rutile-type zirconium dioxide (P42/mnm) by evGW0@r²SCAN → calculated bandgap 5.55 eV [measured: ZrO2 (phase not stated): band gap 5.6 eV]
HgCd3STe3 (P3m1) by SOGGA11-X → calculated bandgap 2.10 eV
barium nitride (R-3c) by DFT (LDA) → calculated bandgap 0.00 eV
yttrium orthovanadate (I41/a), at the lattice parameters of ScVO4 by DFT-PBEsol → calculated bandgap 2.81 eV [measured: unstrained YVO4 (I41/amd): band gap 3.5 eV]
TaLiNa2S4 (P-42m) by EV93 (remark: doubtful) → reciprocal of the direction-averaged inverse hole effective mass 4.021 m₀
Y2NBi (P4/nmm) by PET-OMAD-S (machine-learned potential) → Voigt–Reuss–Hill shear modulus 29.23 GPa, E_VRH 77.79 GPa, elastic stiffness coefficient c11 122.3 GPa, elastic stiffness coefficient c12 108.8 GPa, elastic stiffness coefficient c13 23.89 GPa, elastic stiffness coefficient c33 141.7 GPa
Co2TaTiSi2 (Amm2) by DFT-HSE06 (remark: without LO-TO splitting) → top zone-centre optical mode 456 1/cm
SnY2CaO6 (R3), +1.5% (10-10) biaxial strain by optB86b-vdW → calculated Eg (direct) 3.767 eV
Nb2Ta5 (R-3m) by DFT-PBEsol (remark: without LO-TO splitting) → top zone-centre optical mode 188 1/cm
Nb2Al (I4/mmm), on the lattice of Nb2In by DFT-HSE06 → lowest zone-center optical phonon frequency (negative if imaginary) 176.2 1/cm
PtCoBr6 (R-3) by PET-OMat-S (machine-learned potential) → lowest zone-center optical phonon frequency (negative if imaginary) 48.95 1/cm
CrRbS2 (R3m), +2% (10-10) biaxial strain by DFT (LDA) → atomic volume 20.5 Å³/atom
Al4Cu4WCr3 (I4mm) by DFT-HSE06 → N(E) within ~0.4 eV of EF 0.262 states/eV per atom, mixing enthalpy with respect to P4/nmm CrCuAl and P4/nmm WCuAl 9.244 meV/atom
IrTiP (F-43m), at a pressure of 2 GPa by DFT-PBEsol (remark: without LO-TO splitting) → top zone-centre optical mode 295 1/cm
MoNbB2 (Amm2) by PET-OMAD-S (machine-learned potential) (remark: without LO-TO splitting) → top zone-centre optical mode 638 1/cm
AgBaSeF (P4/nmm), +3% [100] uniaxial strain by DFT (LDA) → calculated Eg (direct) 1.205 eV
InZnIrBa (R3m) by PET-OMAD-S (machine-learned potential) → formation enthalpy -0.24 eV per atom
Ni4W (R-3m) by DFT-r2SCAN → atomic volume 11.9 Å³/atom [measured: Ni4W (I4/m): volume 11.67 Å³/atom (diffraction)]
Sr2H3Br (P-3m1) by DFT-HSE06 → calculated bandgap 2.98 eV
CuPt2B (P-3m1), at the lattice parameters of Pt2AgB by mBEEF → N(E) within ~0.2 eV of EF 0.254 states/eV per atom, mean Fermi speed 6.459 10⁵ m/s
Lu3CuO6 (P-1), +1% uniaxial strain along [100] by DFT-PBEsol → atomic volume 12.1 Å³/atom
AgBS2 (P21) by evGW0@PBEsol → calculated bandgap 2.22 eV
InCsO2 (R-3m), at the lattice parameters of RbInO2 by DFT-HSE06 → calculated Eg (direct) 4.015 eV
MgCa2PAs (Cmc21) by DFT-HSE06 → calculated bandgap 2.05 eV